DFT results

Compound, Space group, Case, lab value, Theory, Cell volume per atom [Å³ per atom]
Ag2PbO2, No. 15, -, volume = 17.34 Å³/atom (diffraction), PBE, 19
PtCo3SiS2, No. 166, under 20 GPa, -, PET-OMat-S (machine-learned potential), 12
Si5C7, No. 8, under biaxial strain of -0.5% in the (010) plane, -, PBEsol, 10
NbSeTe, No. 160, -, -, PBE+D3(BJ), 23
Au4AgIn2Sn, No. 25, -, -, PBE, 21
monoclinic Ga2O3, -, uniaxial strain ε = +1% along [010], "unstrained Ga2O3 (C2/m): volume = 10.44 Å³/atom (273 K, diffraction)", GFN1-xTB (tight binding), 11
Ta2O5, No. 65, -, Ta2O5 (Pmmm): volume = 12.73 Å³/atom (diffraction), MACE-MPA-0 (machine-learned potential), 14
Sc4AlGaN6, P4/nmm, +0.75% biaxial strain in the (100) plane, -, PET-OMAD-S (machine-learned potential), 11